First-principles data

1. AgAu₃Ga₄O₈ (R3̄m): r2SCAN V/N 12.0 Å³/atom
2. Mg₂Zn₂CdSe₄Te (Cm), Cm configuration, 50% heteroatomic pairs: r2SCAN V/N 26.6 Å³/atom
3. CoPtNi (P3m1), +1.5% biaxial strain in the (11-20) plane: PET-OMat-S (machine-learned potential) V/N 13.0 Å³/atom
4. Ta₈Ru₃Zn (P4/mmm), at 4 gigapascals: r2SCAN V/N 16.2 Å³/atom
5. BeHg₃Te₄ (I4̄2m): PBEsol V/N 30.7 Å³/atom
6. CeSi (Pnma): PBEsol V/N 22.3 Å³/atom; vs lab value: volume 24.42 Å³/atom (diffraction)
7. C₂₃H₂₅NO₄ (P1̄), at 2 gigapascals: r2SCAN+D3(BJ) V/N 8.2 Å³/atom; vs lab value: C23H25NO4 (P-1) at ambient pressure: volume 9.66 Å³/atom (173 K, diffraction)
8. Ta₂CoMo₆ (C2/m): r2SCAN V/N 15.7 Å³/atom
9. Cu₂ZnSnS₄ (Aem2): r2SCAN V/N 20.0 Å³/atom; vs lab value: Cu2ZnSnS4 (I-4): volume 20.02 Å³/atom (293 K, diffraction)
10. Cu₃AsS₄ (I4̄2m), under biaxial strain of +2.4% in the (100) plane: r2SCAN V/N 18.4 Å³/atom; vs lab value: unstrained Cu3AsS4 (Pmn21): volume 18.46 Å³/atom (diffraction)
11. Mg₂AsN₃ (Cmce): PET-OMat-S (machine-learned potential) V/N 11.7 Å³/atom
12. WSi2 (Pnma), -0.8% biaxial strain in the (001) plane: PET-OMat-S (machine-learned potential) V/N 14.2 Å³/atom; vs lab value: unstrained WSi2 (I4/mmm): volume 13.48 Å³/atom (diffraction)
13. Pt₂Al (Pmma), under biaxial strain of -1.5% in the (001) plane: MEAM (force field) V/N 14.3 Å³/atom
14. SbPOCl₈ (Pnma), at 0.5 gigapascals: PET-OMat-S+D3(BJ) (machine-learned potential) V/N 25.4 Å³/atom; vs lab value: SbPOCl8 (Pnma) at ambient pressure: volume 26.86 Å³/atom (diffraction)
15. NbF5 (P4/n), at 4.5 GPa: rev-vdW-DF2 V/N 12.0 Å³/atom; vs lab value: NbF5 (C2/m) at ambient pressure: volume 14.72 Å³/atom (diffraction)
16. BaRuNi₃O₈ (R3̄m): PBEsol (remark: doubtful) V/N 13.7 Å³/atom